1. orthorhombic KCuNiF₅ (space group Imma): PBE+U V/N 14.5 Å³/atom
2. tetragonal Ca₆N₂PAs (space group P4/mmm): PBE0@PBE calculated minimum direct band gap 2.440 eV
3. W₂MoS₆, isolated sheet, uniaxial strain εyy = +0.8%, y in-plane and ⊥ shortest lattice vector: PBEsol E_vac − E_VBM 5.82 eV
4. germanous oxide (GeO), isolated sheet: GLLB-SC me* 0.57 m_e
5. cubic LaPb₃ (space group Pm-3m): PBEsol ρ_calc 10.90 g/cm^3, mean distance to the closest neighbouring atom 3.447 Å, a-axis length 4.874 Å, average Pb-site bond length (12 nearest neighbors) 3.447 Å [experiment: a = 4.89 Å (L1_2)]
6. trigonal Mo₂Se₃Te (space group P3m1), (0001) biaxial strain, ε = +2.4%: PBE calculated minimum direct band gap 0.848 eV [experiment: Mo2Se3Te (alloy, P63/mmc): optical gap = 1.42 eV (1 layer, photoluminescence peak)]
7. rhombohedral Hg₂AsI (space group R-3m): PET-MAD-S 1.6 (machine-learned potential) (remark: without LO-TO splitting) highest phonon wavenumber at q = 0 (without LO–TO splitting) 114 1/cm
8. W₂Se₃S, isolated sheet, +4.8% equibiaxial in-plane strain: PBE calculated minimum direct band gap 1.116 eV
9. hexagonal PrNi₂Si₃ (space group P6/mmm): PBE mean density of states in a window of roughly ±0.2 eV centred on EF 1.768 states/eV per atom, highest spin moment of any atom 0.000 Bohr magnetons
10. cubic Ca₂HfSnO₆ (space group Fm-3m): r2SCAN (remark: doubtful: it includes the strain energy of another functional's geometry) formation energy from the elements -3.00 eV atom⁻¹
11. rhombohedral lanthanum manganese oxide (LaMnO₃) (space group R-3c): RPBE magnetic moment per atom 0.80 Bohr magnetons per atom
12. LaSr2NbO6 (space group P4/mmm): SevenNet-0 (machine-learned potential) formation energy from the elements -2.73 eV atom⁻¹
13. rutile-type iron difluoride: r2SCAN highest spin moment of any atom 3.683 Bohr magnetons [experiment: ordered moment = 4.05 μB (for Fe, at a low temperature)]
14. tetragonal CaSrTi₂O₆ (space group P4mm): HSE06 calculated minimum direct band gap 4.019 eV
15. rhombohedral copper scandium oxide (CuScO₂) (space group R3m), at the lattice parameters of CuGaO₂: HSE06 calculated minimum direct band gap 1.128 eV [experiment: unstrained CuScO2 (3-layer polytype, R-3m): optical gap = 3.88 eV (powder, UV-vis absorption spectra)]
16. rhombohedral ScTlSe₂ (space group R-3m), -2.4% strain applied along the [0001] axis: PBE (remark: without LO-TO splitting) highest phonon wavenumber at q = 0 (without LO–TO splitting) 253 1/cm
17. A-type lanthanum sesquioxide, (0001) biaxial strain, ε = -1.5%: r2SCAN V/N 16.2 Å³/atom [experiment: unstrained La2O3 (Ia-3): volume = 18.62 Å³/atom (diffraction)]
18. Na3BiCo2O6 (space group C2/m): PBE+U highest spin moment of any atom 2.720 Bohr magnetons
19. trigonal InGa₂As₃ (space group P3m1): PBEsol (remark: doubtful) elastic modulus C44 30.82 GPa, Hill-averaged Poisson ratio 0.284, empirical Vickers hardness estimate 4.785 GPa, speed of sound (longitudinal, polycrystalline) 4.411 km/s, shear sound speed (polycrystalline) 2.422 km/s, Debye temperature from elastic wave velocities 276.6 K
20. cubic HfRh₃ (space group Pm-3m), -3.6% biaxial strain parallel to (001), zero out-of-plane strain: rev-vdW-DF2 lowest ω_opt(Γ) (< 0 if imaginary) 146.4 1/cm
21. In₄TeS₃, isolated sheet, +1% equibiaxial in-plane strain: HSEsol (remark: doubtful) electron affinity 3.70 eV
22. cubic VFeIrGe (space group F-43m), at the lattice parameters of VFeCoGe: PBE mean density of states in a window of roughly ±0.2 eV centred on EF 0.820 states/eV per atom, mean carrier speed at the Fermi energy 2.058 10⁵ m/s, degree of spin polarisation around EF 82.81 %, highest spin moment of any atom 1.386 Bohr magnetons
23. cubic double perovskite barium iron molybdenum oxide: SevenNet-0 (machine-learned potential) (remark: without LO-TO splitting) highest phonon wavenumber at q = 0 (without LO–TO splitting) 745 1/cm
24. CdZnO2 (space group P3m1): LDA V/N 13.5 Å³/atom
25. hexagonal CaPd₅ (space group P6/mmm), (0001) biaxial strain, ε = -1.6%: SevenNet-0 (machine-learned potential) E_strain 5.181 meV atom⁻¹, mean in-plane stress σ∥ (positive = tensile) -2.916 GPa
26. cubic Mo₆GaAs (space group Pm-3), at the lattice parameters of Mo₆GaSb: PBE calculated VBM–CBM gap 0.00 eV
27. monoclinic WMo₃N₄ (space group C2/m), (100) biaxial strain, ε = +2.4%: r2SCAN longest center-to-vertex distance in the Mo coordination polyhedron 2.258 Å, perpendicular strain ε⊥ along the (100) normal -1.405 %
28. orthorhombic FePt₂Cu (space group Pmmm), +2% strain applied along the [010] axis: PBE calculated VBM–CBM gap 0.00 eV
29. monoclinic zirconium(IV) oxide (space group P2₁/c), (001) biaxial strain, ε = -4.5%: PET-MAD-S 1.6+D3(BJ) (machine-learned potential) E_strain 58.67 meV atom⁻¹, mean in-plane stress σ∥ (positive = tensile) -18.23 GPa
30. AgCu5Sn2 (space group Pm): PBEsol mean density of states in a window of roughly ±0.2 eV centred on EF 0.265 states/eV per atom
31. rhombohedral In₂NP (space group R3m): PBE V/N 21.0 Å³/atom
32. HfSi3O8 (space group C2), -1.6% uniaxial strain along [001]: PET-OMAD-S (machine-learned potential) E_strain 0.484 meV atom⁻¹, longitudinal stress in uniaxial tension (+) or compression (−) -0.493 GPa